LiRaTeF in P4/nmm, #129 by HSE06 -> calculated bandgap energy 3.41 eV
Tl2BaI4 in Cmmm, #65 by r²SCAN -> calculated bandgap energy 2.77 eV
Na2PtH4 in I4/mmm, #139 by HSE06 -> calculated bandgap energy 3.22 eV
HgCH4 in P21/m by r2SCAN+D4 -> calculated bandgap energy 2.62 eV
NaAlSnS4 in I-4 by HSE06 -> calculated bandgap energy 3.59 eV
Zr2Br3Cl in Cm, #8, start: r²SCAN by GW (G0W0@r2SCAN) -> calculated bandgap energy 0.97 eV
chalcopyrite LiInSe2 by HSE06 -> calculated bandgap energy 2.58 eV [measured: LiInSe2 (Pna21): band gap 2.86 eV]
Cs6GaSb3 in P2_1/m, #11 by HSE06 -> calculated bandgap energy 1.21 eV
CdGaAlTe4 in I-4, #82 by HSE06 -> calculated bandgap energy 2.23 eV
Cd3TiO5 in P3m1, #156 by HSE06 -> calculated bandgap energy 1.60 eV
RbCH4(HF2) in Imm2, #44 by r2SCAN+D3 -> calculated bandgap energy 7.25 eV
NaF in P6_3/mmc, #194 by HSE06 -> calculated bandgap energy 7.66 eV [measured: NaF (NaCl structure, Fm-3m): band gap 11.6 eV]
NbVO4 in I4_1, #80 by r2SCAN+rVV10 -> calculated bandgap energy 0.14 eV
LiBaLaWO6 in C2/c, #15 by HSE06 -> calculated bandgap energy 4.51 eV
K3Ni4Cr2F18 in C2 by r2SCAN+U+rVV10 -> calculated bandgap energy 0.36 eV
TlCuSe in Cmcm, #63 by HSE06 -> calculated bandgap energy 1.12 eV [measured: TlCuSe (P4/nmm): band gap 0.56 eV (polycrystal, doped, Arrhenius fit of Hall carrier density)]